At the SevenNet-0 (machine-learned potential) level, Ni3Sn4 (#12) shows a cell volume per atom of 18.3 Å³/atom. In experiments on Ni3Sn4 (C2/m), the volume is 17.86 Å³/atom (diffraction).
At the CHGNet 0.3.0 (machine-learned potential) level, MgZn2O3 (#156) (-3% biaxial strain in the (0001) plane) shows a cell volume per atom of 12.0 Å³/atom.
According to GGA-PBE, ordered Zr0.25Ti0.75O2 (#115) (-3% uniaxial strain along [001]) has a cell volume per atom of 12.2 Å³/atom.
According to GFN1-xTB (tight binding), hcp Cu (#194) has a cell volume per atom of 14.0 Å³/atom. In experiments on Cu (Fm-3m), the volume is 11.83 Å³/atom (diffraction).